DFT results

[r2SCAN] orthorhombic Al5N3PAs (space group Imm2), (010) biaxial strain, ε = -1%: mean atomic volume = 14 Å^3/atom
[r2SCAN] orthorhombic intermetallic AuCu3 (space group Pmm2): mean atomic volume = 13 Å^3/atom; vs observed: AuCu3 (Pm-3m): volume 13.08 Å³/atom (diffraction)
[MACE-MPA-0+D3(BJ) (machine-learned potential)] monoclinic C2N2O6S2 (space group C2/c) (remark: doubtful: it relaxed to a cell whose proportions differ from the given one's by over 8%): mean atomic volume = 15 Å^3/atom
[TM] orthorhombic CaNiSi3 (calcium nickel silicide) (space group Cmmm): mean atomic volume = 16 Å^3/atom
[PBEsol] Ga2SeTe2 (space group Imm2), +1.5% uniaxial strain along [100]: mean atomic volume = 29 Å^3/atom
[PBEsol] Tl3WO3F3 (space group R3), at 4 GPa: mean atomic volume = 16 Å^3/atom
[MACE-MPA-0 (machine-learned potential)] CoNi3Cu4 (space group R3m): mean atomic volume = 11 Å^3/atom
[vdW-DF-cx] trigonal CsSnSbBr6 (space group P312): mean atomic volume = 42 Å^3/atom
[SOGGA] tetragonal Li2RaGeSe4 (space group I-42m): mean atomic volume = 26 Å^3/atom
[PET-MAD-S 1.6 (machine-learned potential)] hexagonal BaZrAs2 (barium zirconium arsenide) (space group P63/mmc): mean atomic volume = 27 Å^3/atom
[HSE06] monoclinic MgGa2Se2S2 (space group C2): mean atomic volume = 24 Å^3/atom
[LDA] bromoform (CHBr3) (space group P63), at 1.5 GPa: mean atomic volume = 20 Å^3/atom
[CHGNet 0.3.0 (machine-learned potential)] tetragonal Sr3Ru2O7 (strontium ruthenium oxide) (space group I4/mmm): mean atomic volume = 14 Å^3/atom; vs observed: volume 12.96 Å³/atom (diffraction)
[HSE06] triclinic intermetallic CaLaMg4Cu4 (space group P-1): mean atomic volume = 22 Å^3/atom
[PET-OMAD-S (machine-learned potential)] trigonal Nb5WC3N3 (space group P3m1), (10-10) biaxial strain, ε = -0.75%: mean atomic volume = 11 Å^3/atom
[r²SCAN-L] MoPd3Si2 (space group P4/mmm): mean atomic volume = 14 Å^3/atom
[PET-OMat-S (machine-learned potential)] Cd3SeTe2 (space group P-3m1): mean atomic volume = 27 Å^3/atom
[mBEEF] hexagonal MgInB4 (magnesium indium boride) (space group P6/mmm): mean atomic volume = 10 Å^3/atom
[PBEsol] Ti4AuAsO2 (space group P-6m2): mean atomic volume = 13 Å^3/atom
[HISS] trigonal InSe2 (indium selenide) (space group P-3m1): mean atomic volume = 24 Å^3/atom
[HSE06] hexagonal Ti2Se (titanium selenide) (space group P63/mmc): mean atomic volume = 17 Å^3/atom; vs observed: Ti2Se (Pnnm): volume 16.46 Å³/atom (diffraction)
[PET-MAD-S 1.6 (machine-learned potential)] monoclinic SrCaMg4O6 (strontium calcium magnesium oxide) (space group C2/m), (001) biaxial strain, ε = +0.5%: mean atomic volume = 12 Å^3/atom
[r²SCAN+D3(BJ)] trigonal SnPt4S4Se6 (space group P3m1): mean atomic volume = 21 Å^3/atom
[r2SCAN] cubic Co2AgS4 (cobalt silver sulfide) (space group Fd-3m), at 5 GPa: mean atomic volume = 16 Å^3/atom